Computed values

* SrBi2O4 in C2/m, +1.5% biaxial strain in the (100) plane, other dimensions held: PET-OMAD-S+D3(BJ) (machine-learned potential) (remark: without LO-TO splitting) ω_max(Γ) 650 1/cm
* rhombohedral nickel carbide, ε_biax = -1.2% in the (0001) plane: DFT-HSE06 (remark: without LO-TO splitting) ω_max(Γ) 703 1/cm
* chalcopyrite CuGaTe2 in I-42d, +1.5% uniaxial strain along [110]: DFT-HSE06 (remark: without LO-TO splitting) ω_max(Γ) 208 1/cm
* WSnO4 in Pnna, +1% biaxial strain in the (001) plane: DFT-PBEsol (remark: without LO-TO splitting) ω_max(Γ) 950 1/cm; vs experimental value: unstrained WSnO4 (Pnna): highest zone-centre phonon = 778 cm⁻¹ (powder, micro-Raman spectroscopy)
* GaAl2N3 in Imm2, at 10 GPa: DFT-r2SCAN (remark: without LO-TO splitting) ω_max(Γ) 775 1/cm
* ordered Cs1.5Rb0.5Se in No. 115: PET-OMAD-S (machine-learned potential) (remark: without LO-TO splitting) ω_max(Γ) 104 1/cm
* Mg2ScTaO6 in R3: DFT-r2SCAN (remark: without LO-TO splitting) ω_max(Γ) 790 1/cm
* Cd3 Hg2 S8 Zn3 in No. 156, under 3 GPa: DFT-PBEsol (remark: without LO-TO splitting) ω_max(Γ) 352 1/cm
* strontium stannate (SrSnO3) in No. 63: DFT-r2SCAN (remark: without LO-TO splitting) ω_max(Γ) 679 1/cm
* BaPdS2O6 in C2/c, on the lattice of BaPdSe2O6: DFT-PBEsol (remark: without LO-TO splitting) ω_max(Γ) 992 1/cm
* Lu3CuO6 in P-1: MACE-MPA-0 (machine-learned potential) (remark: without LO-TO splitting) ω_max(Γ) 614 1/cm
* Cl3 F1 Rb2 V1 in No. 71: DFT-PBEsol (remark: not the ground state; without LO-TO splitting) ω_max(Γ) 340 1/cm
* luzonite-type In0.25Ga0.75P: PET-OMat-S+D3(BJ) (machine-learned potential) (remark: without LO-TO splitting) ω_max(Γ) 363 1/cm
* Cs1 Rb1 S1 in No. 166: DFT-PBEsol (remark: without LO-TO splitting) ω_max(Γ) 171 1/cm
* Ge1 In1 Sb1 Te4 in No. 160, ε_biax = -2% in the (0001) plane: r2SCAN+rVV10 (remark: without LO-TO splitting) ω_max(Γ) 179 1/cm
* Mg2Al2Te4Se in P-3m1, +0.5% uniaxial strain along [1-100]: vdW-DF2 (remark: without LO-TO splitting) ω_max(Γ) 368 1/cm